Computed values

Pd (#225) | PET-OMAD-S (machine-learned potential) | average volume per atom: 14.5 Å^3/atom [experimental value: volume 14.71 Å³/atom (diffraction)]
Ge<sub>3</sub>SiC (#160) | GFN1-xTB (tight binding) | average volume per atom: 19.4 Å^3/atom
ScCuOTe (#25) | PBE | average volume per atom: 18.7 Å^3/atom
Fe<sub>4</sub>Co (#69), uniaxial strain ∥ [100]: -1.5% | PBEsol | average volume per atom: 10.9 Å^3/atom
Nb<sub>2</sub>CrN<sub>3</sub> (#187), under 4 GPa | LDA (remark: doubtful) | average volume per atom: 9.5 Å^3/atom
SnGeO2 (P21/m) | rev-vdW-DF2 | average volume per atom: 18.3 Å^3/atom
WSSe (#8), -1.6% (100) biaxial strain | PBE+D3(BJ) | average volume per atom: 18.2 Å^3/atom
Ti<sub>2</sub>SiGe (#47), under 10 GPa | LDA | average volume per atom: 13.5 Å^3/atom